Simulation summary

Crystal  Space group  System  Theory  Remark  Result  experimental value
Zn2NiCo(110) slab  Fm-3m, cubic  thickness t = 8.0 Å  DFT-r2SCAN  doubtful  work function φ 4.56 eV  -
dilithium metasilicate(110) slab  Cmc21, orthorhombic  thickness t = 4.7 Å  PBEsol+D3(BJ)  -  computed E_gap 3.93 eV  -
AuNi4Hf  F-43m, cubic  Co-for-Ni substitution, 1/16 substitution  HSE03  -  DOS within ~0.4 eV of EF 0.419 states/eV per atom; spin polarization P close to the Fermi level -10.81 %; total spin moment ms of the cell 6.936 μ_B; largest local magnetic moment (spin contribution) 2.027 μ_B  -
KH2NiPO5(100) slab  Pmn21, orthorhombic  thickness t = 11.0 Å  DFT (LDA)  -  CBM depth below vacuum 4.41 eV  -
NiCu  Pnma  (100) surface, 7.0 Å film  HSEsol  -  DOS within ~0.2 eV of EF 0.240 states/eV per atom; spin polarization P close to the Fermi level 0.51 %; largest local magnetic moment (spin contribution) 0.973 μ_B  -
Zr3Ba2O8  C2/m, monoclinic  neutral Ba vacancy, supercell size: 26 atoms  DD-r2SCANH  doubtful  computed widest band gap in the vicinity of the Fermi level 3.276 eV  -
Mo6Ta(100) slab  I4/mmm, tetragonal  thickness t = 6.3 Å  DFT-HSE06  doubtful: the cells may differ in a second way, such as a distortion that only some of them made, so their differences needn't come from the stated change  work function φ 3.82 eV  -
Ga3AuSc2(11-20) slab  P3m1, trigonal  thickness t = 8.6 Å  AM05  -  work function φ 3.99 eV  -
molybdic oxide-II  -  -  vdW-DF2  -  computed widest band gap in the vicinity of the Fermi level 1.721 eV; computed gap between the highest occupied and lowest unoccupied levels 1.721 eV  MoO3 (Pnma): band gap 2.9 eV (crystalline)
Sn3IrCa(100) slab  I4mm, tetragonal  thickness t = 4.7 Å  DFT (LDA)  -  DOS within ~0.2 eV of EF 0.505 states/eV per atom  -
hexagonal cesium trichlorovanadate(II)  -  (11-20)-oriented surface, thickness t = 7.2 Å  HSEsol  not the ground state  largest local magnetic moment (spin contribution) 2.613 μ_B  -
In6P3As2Sb  P1, triclinic  neutral antisite Sb on the P sublattice (site 3 of 3), pure-element reservoirs, 36-atom supercell  WC  doubtful: it includes the strain energy of another functional's geometry  E_f 0.29 eV  -
rubidium nickel tribromide(10-10) slab  P63/mmc, hexagonal  thickness t = 18.8 Å  PBEsol+DMFT  not the ground state  largest screened d-shell local moment in the paramagnetic phase 1.880 μ_B; largest unscreened (instantaneous) d-shell local moment 1.913 μ_B  -
BiSn4In4Sb3  P-43m, cubic  -  rMS-RPBEl  doubtful: the cell and its end members may not have kept one structure  mixing enthalpy with respect to F-43m InSnBi and F-43m InSnSb 0.064 meV atom⁻¹  -
NiCo6Ge4  P3m1, trigonal  -  PBEsol+DMFT  -  largest screened d-shell local moment in the paramagnetic phase 0.549 μ_B; largest unscreened (instantaneous) d-shell local moment 1.508 μ_B  -
Ga2Au2Co  P3m1, trigonal  -  DFT-r2SCAN  -  magnetization M 0.34 μB per atom  -
Al6NiCu3Co2  Pm, monoclinic  -  MACE-MPA-0 (machine-learned potential)  -  formation energy from the elements -0.42 eV/atom  -
GaCuPdY3Mg3  P-6, hexagonal  -  MACE-MPA-0 (machine-learned potential)  -  second-order elastic constant C44 44.87 GPa; VRH Poisson's ratio 0.311  -
ordered Ta0.5Nb0.5Ir2  P1, triclinic  -  OFR2  doubtful: it includes the strain energy of another functional's geometry  mixing enthalpy with respect to C2/m TaIr2 and C2/m NbIr2 0.222 meV atom⁻¹  -
TiNi4Al5  P4/mmm  (110) surface, 8.0 Å film  DFT-HSE06  doubtful: it includes the strain energy of another functional's geometry  E_surf 1.80 J m⁻²  -
NiCu8  I4/mmm  (001) surface, 7.1 Å film  r2SCAN+rVV10  doubtful  DOS within ~0.2 eV of EF 0.360 states/eV per atom  -
Li4ZnN2  R-3m  (11-20) surface, 7.2 Å film  DFT-r2SCAN  -  E_surf 0.88 J m⁻²  -
titanium orthosilicate(100) slab  P-421m, tetragonal  thickness t = 10.9 Å  optB86b-vdW+U  -  CBM depth below vacuum 5.47 eV  -
gamma-Sr2GeSe4  -  I-for-Se substitution (3-fold site), 1/16 substitution  DFT-HSE06  -  computed widest band gap in the vicinity of the Fermi level 1.276 eV; computed gap between the highest occupied and lowest unoccupied levels 0.843 eV; total spin moment ms of the cell 1 μ_B; largest local magnetic moment (spin contribution) 0.228 μ_B  undoped Sr2GeSe4 (Ama2): band gap 2.0 eV (optical)